langasite-type Sr3Ga3TaSi2O14: theory against experiment

Lattice constant a
- calculated, PBE+D3: 8.331 Å
- calculated, r2SCAN0: 8.267 Å
- calculated, DFT-LDA: 8.181 Å
- calculated, BLYP: 8.503 Å
- calculated, r²SCAN: 8.306 Å
- calculated, PBE0: 8.322 Å
- calculated, revPBE: 8.487 Å
- calculated, r2SCAN+D4: 8.277 Å
- calculated, B3LYP: 8.413 Å
- calculated, HSE: 8.327 Å
- calculated, r2SCAN+D3: 8.271 Å
- calculated, GGA-PBEsol: 8.283 Å
- calculated, RPBE: 8.514 Å
- calculated, GGA-PBE: 8.407 Å
- measured: 8.293 Å (single crystal, single-crystal X-ray diffraction)
- measured: 8.293 Å (diffraction)

Density
- calculated, r2SCAN+rVV10: 5.16 g/cm³
- calculated, r²SCAN: 5.11 g/cm³
- calculated, r2SCANh: 5.14 g/cm³
- calculated, HSE: 5.08 g/cm³
- calculated, GGA-PBEsol: 5.147 g/cm³
- measured: 5.12 g/cm³ (langasite type, single crystal, 298 K)

Volume
- calculated, PBE+D3: 13.32 Å³/atom
- calculated, r2SCANh: 13.11 Å³/atom
- calculated, RPBE: 14.12 Å³/atom
- calculated, GGA-PBEsol: 13.09 Å³/atom
- calculated, revPBE: 14 Å³/atom
- calculated, r²SCAN: 13.19 Å³/atom
- calculated, PBE0: 13.24 Å³/atom
- calculated, SevenNet-l3i5+D3(BJ) (machine-learned potential): 13.34 Å³/atom
- calculated, revPBE+D3: 13.36 Å³/atom
- calculated, DFT-LDA: 12.64 Å³/atom
- calculated, GGA-PBE: 13.64 Å³/atom
- calculated, HSE: 13.26 Å³/atom
- calculated, r2SCAN+D4: 13.08 Å³/atom
- calculated, HSEsol: 12.88 Å³/atom
- measured: 13.15 Å³/atom (diffraction)

Lattice constant c
- calculated, DFT-LDA: 5.015 Å
- calculated, RPBE: 5.175 Å
- calculated, r2SCAN+rVV10: 5.066 Å
- calculated, HSE: 5.079 Å
- calculated, HSEsol: 5.038 Å
- calculated, r²SCAN: 5.079 Å
- calculated, PBE+D3: 5.096 Å
- calculated, r2SCAN0: 5.054 Å
- calculated, BLYP: 5.165 Å
- calculated, GGA-PBEsol: 5.067 Å
- calculated, GGA-PBE: 5.125 Å
- calculated, PBE0: 5.077 Å
- calculated, HSE06+D3: 5.047 Å
- calculated, r2SCAN+D4: 5.069 Å
- measured: 5.077 Å (single crystal, single-crystal X-ray diffraction)
- measured: 5.078 Å (diffraction)

Static dielectric constant
- calculated, revPBE: 15.5
- calculated, r2SCAN+D4: 13.7
- calculated, r²SCAN: 13.5
- calculated, PBE0: 13.4
- calculated, HSE: 13.4
- calculated, HSEsol: 13.6
- calculated, PBE+D3: 15.3
- calculated, GGA-PBE: 15.2
- calculated, r2SCAN0: 12.6
- calculated, B3LYP: 13.4
- calculated, GGA-PBEsol: 15.6
- calculated, r2SCAN+rVV10: 13.8
- calculated, HSE06+D3: 13.6
- calculated, DFT-LDA: 15.4
- measured: 11.8 (langasite type, single crystal, along a, 298 K)
- measured: 17.9 (Ca3Ga2Ge4O14 type, single crystal, along c)